{"compound": "CrMo4Nb", "space_group": "P4/mmm, tetragonal", "method": "r2SCAN", "density of states within about 0.2 eV of the Fermi energy [states/eV per atom]": 0.617}
{"compound": "VZr3HfN5", "space_group": "I4mm, tetragonal", "system": "(110) surface plane, 9.0 Å slab", "method": "PBEsol", "remark": "not the ground state", "density of states within about 0.2 eV of the Fermi energy [states/eV per atom]": 0.458, "spin polarisation near the Fermi level [%]": 2.53, "maximum site-projected spin moment [μ_B]": 0.518}
{"compound": "CrB-type YGe", "method": "mBEEF", "density of states within about 0.2 eV of the Fermi energy [states/eV per atom]": 0.471, "average electron speed at the Fermi level [10⁵ m/s]": 4.985}
{"compound": "SnIrSe4", "space_group": "C2/m, monoclinic", "system": "nanosheet, 4 ML", "method": "v2-sregTM", "density of states within about 0.2 eV of the Fermi energy [states/eV per atom]": 0.599}
{"compound": "Ni2CoMo3Si3", "space_group": "Imm2, orthorhombic", "method": "PBEsol", "density of states within about 0.2 eV of the Fermi energy [states/eV per atom]": 0.856}
{"compound": "NiVGe", "space_group": "Pnma, orthorhombic", "system": "(110) surface plane, 7.7 Å slab", "method": "HSE06", "density of states within about 0.2 eV of the Fermi energy [states/eV per atom]": 0.460}
{"compound": "Ru2CoAl2", "space_group": "I4/mmm", "method": "HSE06", "density of states within about 0.2 eV of the Fermi energy [states/eV per atom]": 0.139, "spin polarisation near the Fermi level [%]": 83.53, "maximum site-projected spin moment [μ_B]": 2.454}
{"compound": "NbRb2Cl6", "space_group": "Fm-3m, cubic", "system": "(111) surface plane, 5.7 Å slab", "method": "r2SCAN+SOC", "density of states within about 0.2 eV of the Fermi energy [states/eV per atom]": 1.229}
{"compound": "PbYb", "space_group": "P4/mmm, tetragonal", "system": "(110) surface plane, 10.0 Å slab", "method": "HISS", "remark": "doubtful", "density of states within about 0.2 eV of the Fermi energy [states/eV per atom]": 0.486}
{"compound": "RuCo2Cu", "space_group": "I-4m2", "method": "PBEsol", "remark": "doubtful", "density of states within about 0.2 eV of the Fermi energy [states/eV per atom]": 1.365, "average electron speed at the Fermi level [10⁵ m/s]": 2.438, "spin polarisation near the Fermi level [%]": 0.37, "arithmetic mean of the Voigt and Reuss shear moduli [GPa]": 114.3, "E_Hill [GPa]": 294.8, "single-crystal elastic constant C11 [GPa]": 327.9}
{"compound": "rock-salt ThC", "space_group": "Fm-3m", "method": "r2SCAN+SOC", "density of states within about 0.2 eV of the Fermi energy [states/eV per atom]": 0.496, "average electron speed at the Fermi level [10⁵ m/s]": 3.413}
{"compound": "ZnAu2Sc", "space_group": "Fm-3m, cubic", "system": "(110) surface plane, 6.9 Å slab", "method": "r2SCAN", "density of states within about 0.2 eV of the Fermi energy [states/eV per atom]": 0.449}
{"compound": "Cr5V4", "space_group": "I4/mmm, tetragonal", "system": "(110) surface plane, 18.3 Å slab", "method": "HSE06", "density of states within about 0.2 eV of the Fermi energy [states/eV per atom]": 0.645}
{"compound": "In5NiPd4", "space_group": "P4/mmm, tetragonal", "system": "(110) surface plane, 9.0 Å slab", "method": "PBEsol", "density of states within about 0.2 eV of the Fermi energy [states/eV per atom]": 0.404}
{"compound": "GaAgScLa", "space_group": "F-43m, cubic", "system": "(110) surface plane, 7.6 Å slab", "method": "HISS", "density of states within about 0.2 eV of the Fermi energy [states/eV per atom]": 0.625}
{"compound": "MgPt2Ga", "space_group": "P63/mmc", "system": "(11-20) surface, 10.6 Å film", "method": "HISS", "remark": "doubtful", "density of states within about 0.2 eV of the Fermi energy [states/eV per atom]": 0.313}
{"compound": "SnPd8", "space_group": "I4/mmm, tetragonal", "method": "TM", "density of states within about 0.2 eV of the Fermi energy [states/eV per atom]": 1.065}
{"compound": "Mo5Ir4Rh", "space_group": "P4/mmm", "system": "(110) surface, 7.7 Å film", "method": "r2SCAN", "density of states within about 0.2 eV of the Fermi energy [states/eV per atom]": 0.949}
{"compound": "Al3AuY3Ge2", "space_group": "P-62m, hexagonal", "system": "(10-10) surface plane, 12.1 Å slab", "method": "HSE06", "remark": "doubtful", "density of states within about 0.2 eV of the Fermi energy [states/eV per atom]": 0.382}
{"compound": "Pd2Te2SeS", "space_group": "P21, monoclinic", "system": "(100) surface plane, 12.2 Å slab", "method": "PBEsol", "density of states within about 0.2 eV of the Fermi energy [states/eV per atom]": 0.431}
{"compound": "Pt4La4Sr", "space_group": "I4/m, tetragonal", "system": "(100) surface plane, 19.1 Å slab", "method": "r2SCAN+D3(BJ)", "density of states within about 0.2 eV of the Fermi energy [states/eV per atom]": 0.622}
{"compound": "γ′-AlNi3", "method": "PBEsol", "density of states within about 0.2 eV of the Fermi energy [states/eV per atom]": 0.889, "average electron speed at the Fermi level [10⁵ m/s]": 2.392, "spin polarisation near the Fermi level [%]": -38.06, "maximum site-projected spin moment [μ_B]": 0.252, "experimental value": "ordered moment 0.075 μB (cubic Cu3Au type (L1_2), for Ni, magnetisation)"}
{"compound": "Al2NiTb", "space_group": "Cmcm, orthorhombic", "system": "(001) surface plane, 3.4 Å slab", "method": "PBEsol", "density of states within about 0.2 eV of the Fermi energy [states/eV per atom]": 2.608, "spin polarisation near the Fermi level [%]": -63.87, "maximum site-projected spin moment [μ_B]": 5.738}
{"compound": "CaSr2Ba3", "space_group": "Cmmm, orthorhombic", "system": "(100) surface plane, 16.6 Å slab", "method": "PBEsol", "remark": "doubtful", "density of states within about 0.2 eV of the Fermi energy [states/eV per atom]": 1.311}